Calculated properties

- hexagonal PbCsSiO$_3$F (P-6m2, no. 187): GGA-PBEsol volume 19.8 Å³ per atom
- rhombohedral Al$_2$In$_6$N$_3$As$_5$ (R3m, no. 160): GGA-PBEsol volume 21.6 Å³ per atom
- monoclinic ordered RuAs$_{1.5}$P$_{0.5}$ (Pm, no. 6): GLLB-SC (remark: doubtful) hole mass (harmonic mean over directions) 0.238 m_e
- orthorhombic ordered Cd$_{0.5}$Hg$_{0.5}$S (Pna2$_1$, no. 33), +1.5% biaxial strain in the (001) plane: r²SCAN+SOC calculated band gap 0.69 eV
- U-Ru-Ga compound U₂RuGa₈ (P4/mmm, no. 123), +1.6% uniaxial strain along [001]: GGA-PBEsol (remark: not the ground state) volume 17.9 Å³ per atom; vs experimental value: unstrained U2RuGa8 (P4/mmm): volume = 18.53 Å³/atom (diffraction)
- double perovskite YBa$_2$SbO$_6$, +6.75% shear strain between [110] and [001]: r2SCAN meta-GGA energy relative to the unstrained cell 16.38 meV/atom, shear stress 5.175 GPa
- trigonal Cu$_5$Ag$_4$Co$_3$ (P3m1, no. 156): SevenNet-0 (machine-learned potential) formation energy 0.17 eV per atom
- cubic ZnNiFeTi (F-43m, no. 216): HSE06 hybrid DFT (remark: doubtful: it includes the strain energy of another functional's geometry) formation energy -0.03 eV per atom
- Pb3Mg2Se5 (R-3m), +2% biaxial strain in the (11-20) plane: HSE06 hybrid DFT volume 26.2 Å³ per atom
- Pb5Sn2Te7 (Immm): PET-MAD-S 1.6 (machine-learned potential) formation energy -0.45 eV per atom
- Ti3Te4 (R-3), +1% biaxial strain in the (0001) plane: HSE06 hybrid DFT energy relative to the unstrained cell 0.250 meV/atom, mean in-plane stress, positive in tension 0.431 GPa
- rhombohedral Sn$_4$CuNi$_2$ (R-3m, no. 166): r²SCAN+rVV10 formation energy -0.15 eV per atom